Calculated properties

crystal, space group, case, method, remark, result, measured
Hf3NbC2N2, "P-6m2, no. 187", -, hybrid DFT (HSE06), -, cell volume per atom 12 Å^3/atom, -
NaHg2GaS4, "I-42m, no. 121", -, MS1, -, ΔE_f -0.6 eV/atom, -
Rb2PdHg2Cl8, "C2/m, no. 12", shear strain of +1.5% between the [010] and [001] directions, DFT-PBEsol, -, ε(0) 9, -
gray As, R-3m, "-3% uniaxial strain along [11-20], other dimensions held", DFT (LDA), -, frequency of the lowest Γ-point optical mode (negative values denote imaginary frequencies) 151.0 1/cm, -
3R-WS2, "R3m, no. 160", -, MACE-MPA-0+D3(BJ) (machine-learned potential), -, cell volume per atom 18 Å^3/atom, volume = 17.74 Å³/atom (diffraction)
RbBrF2, "R-3m, no. 166", ε_biax = -1.5% in the (0001) plane, DFT-PBEsol, -, E(ε) − E(0) 0.677 meV/atom; half-trace of the in-plane stress tensor (compression negative) -0.271 GPa, -
Cd4SnS5, "I4/mmm, no. 139", in the unit cell of Pb4SnS5, hybrid DFT (HSE06), -, calculated band gap 0.0 eV, -
Ta2C, R-3m, -, hybrid DFT (HSE06), -, N(E) within ~0.2 eV of E_F 0.437 states/eV per atom; ⟨v_F⟩ 4.536 10⁵ m/s, -
KGeH3, "P21/m, no. 11", -, DFT-PBEsol, -, electron effective mass m* 0.80 m_0, -
MgWS4, "P2/c, no. 13", ε_biax = -1.5% in the (100) plane, PET-MAD-S 1.6 (machine-learned potential), without LO-TO splitting, highest-frequency Γ mode without LO–TO splitting 467 1/cm, -
Si2SO3, C2, -, DFT-PBEsol, -, transverse wave speed c_T in a polycrystalline solid 3.555 km s⁻¹; elastic-constant Debye temperature T_D 454.0 K, -
monoclinic ZrMo2O8, "C2/c, no. 15", "-2.4% strain along the [010] axis, no transverse cell relaxation", DFT-PBEsol, -, ε(0) 14, -